First-principles data

With PBEsol, we obtain for monoclinic As3MoY [P2_1/m, no. 11] a volume of 29.3 Å3/atom.
With PET-OMat-S (machine-learned potential), we obtain for monoclinic CuPt5 [C2/m, no. 12] a volume of 15.0 Å3/atom.
Calculations on orthorhombic NScTi [Pnma, no. 62] with PET-OMAD-S (machine-learned potential) yield a volume of 13.8 Å3/atom.
With HSE06, we obtain for tetragonal HfO6Sr2Zr [I4/m, no. 87] a volume of 13.7 Å3/atom.
Calculations on tetragonal Al2BaLaO6 [P4/mmm, no. 123] with SevenNet-l3i5 (machine-learned potential) yield a volume of 11.8 Å3/atom.
Calculations on tetragonal CaN4Si2Zn [I-4, no. 82] with WC yield a volume of 11.2 Å3/atom.
Calculations on Ga2Al3O8 [C2/m] with MACE-MPA-0 (machine-learned potential) yield a volume of 10.1 Å3/atom.
Experiment gives C2Cr2V (Cmcm) a volume of 9.27 Å³/atom (diffraction). Calculations on orthorhombic C2Cr2V [Cmc2_1, no. 36] with PET-OMat-S (machine-learned potential) yield a volume of 9.2 Å3/atom.
Experimentally, ScNiSn (Pnma) has a volume of 18.03 Å³/atom (diffraction). Calculations on ScNiSn [P-62m] with r2SCAN yield a volume of 17.6 Å3/atom.
With PBEsol, we obtain for monoclinic Ag2Ba2Se5Th [C2/m, no. 12] a volume of 27.7 Å3/atom.
With LDA, we obtain for trigonal BaH6MgSr [P3m1, no. 156] a volume of 12.3 Å3/atom.
Calculations on monoclinic AsAuO3 [C2/m, no. 12] with PBEsol yield a volume of 12.9 Å3/atom.
With PBEsol, we obtain for orthorhombic AgF5Zn2 [Cmcm, no. 63] a volume of 12.9 Å3/atom.
With PBEsol, we obtain for monoclinic Al2Co2TaTi [Pm, no. 6] a volume of 13.6 Å3/atom.
With PBEsol, we obtain for L21 AlCo2Ta a volume of 12.8 Å3/atom.
In experiments on CuMnO2 (C2/m), the volume is 11.38 Å³/atom (diffraction). With HSE06, we obtain for tetragonal CuMnO2 [I4_122, no. 98] a volume of 11.7 Å3/atom.
With PBEsol, we obtain for monoclinic AlSiSrZn2 [C2, no. 5] a volume of 19.1 Å3/atom.
With PBEsol, we obtain for MgPbS2 [R-3m] a volume of 21.5 Å3/atom.
With r2SCAN, we obtain for monoclinic HfO6V2 [C2/m, no. 12] a volume of 13.6 Å3/atom.
Calculations on monoclinic Al2As2BIn2P3 [Cm, no. 8] with HSE06 yield a volume of 21.1 Å3/atom.
With r2SCAN, we obtain for monoclinic CdHg4S5 [Cm, no. 8] a volume of 25.9 Å3/atom.
When CuRb2S4V (Fddd) is measured, the volume is 26.55 Å³/atom (293 K, diffraction). With MACE-MPA-0 (machine-learned potential), we obtain for orthorhombic CuRb2S4V [Fddd, no. 70] a volume of 28.4 Å3/atom.
With SevenNet-l3i5+D3(BJ) (machine-learned potential), we obtain for ZrSn2S2Se4 [C2/m] a volume of 24.3 Å3/atom.
With HSE06, we obtain for monoclinic As3Bi5Se12 [Pm, no. 6] a volume of 30.0 Å3/atom.